| formula | symmetry | case | method | result | expt. |
|---|---|---|---|---|---|
| Zr3AlN | Cmcm | - | DFT-r2SCAN | length of lattice vector a 3.372 Å; b lattice parameter 11.55 Å; cell length c 8.987 Å; density ρ 5.973 g/cm^3; average nearest-neighbor distance 2.395 Å; minimum first-shell distance around N 2.264 Å | a = 3.369, b = 11.498, c = 8.982 Å (single crystal, single-crystal X-ray diffraction, on the paper's own axes) |
| C3H12TlN | R3m | at 3 GPa | HSE06+D3 | length of lattice vector a 8.713 Å; cell length c 6.690 Å; density ρ 3.018 g/cm^3; average nearest-neighbor distance 1.261 Å; avg. NN distance at the Tl site (3 neighbors) 1.721 Å | - |
| Zr3Co8In | P3m1 | no spin | DFT-r2SCAN | length of lattice vector a 4.824 Å; cell length c 7.914 Å; density ρ 8.952 g/cm^3; average nearest-neighbor distance 2.529 Å | - |
| Ta3Nb2VAs3P3 | C2 | +1.5% uniaxial strain along [001] | DFT-r2SCAN | length of lattice vector a 4.766 Å; b lattice parameter 11.45 Å; cell length c 7.634 Å; density ρ 9.247 g/cm^3; average nearest-neighbor distance 2.529 Å; minimum first-shell distance around As 2.554 Å | - |